When ZnS (P63mc) is measured, the volume is 19.81 Å³/atom (4-layer polytype, diffraction). We ran GGA-PBEsol on 4H-zinc sulfide and found that its volume is 19.2 Å³ per atom.
We ran rigid-ion Morse (force field) on SnTi$_{2}$Sr$_{2}$BaO$_{9}$ [P3m1] and found that its volume is 12.7 Å³ per atom.
Measurements on LiNbO3 (R3c) find a volume of 10.55 Å³/atom (diffraction). When LiNbO3 [P4mm] is calculated with SevenNet-0 (machine-learned potential), the volume is 13.1 Å³ per atom.
When In6TeSSe4 [Cm, #8] is calculated with SevenNet-l3i5+D3(BJ) (machine-learned potential), the volume is 30.3 Å³ per atom.
When TiTa$_{3}$ [Fm$\bar{3}$m] is calculated with r²SCAN, the volume is 17.8 Å³ per atom.
We ran GGA-PBEsol on GeSi$_{3}$ [R3m] and found that its volume is 20.8 Å³ per atom.
We ran PET-OMat-S (machine-learned potential) on Ga$_{2}$AlAs$_{3}$ [P3m1] and found that its volume is 23.7 Å³ per atom.
Experimentally, TaTe4 (P4cc) has a volume of 28.89 Å³/atom (diffraction). We ran GGA-PBE on TaTe$_{4}$ (tantalum tetratelluride) [P4/mcc] and found that its volume is 30.2 Å³ per atom.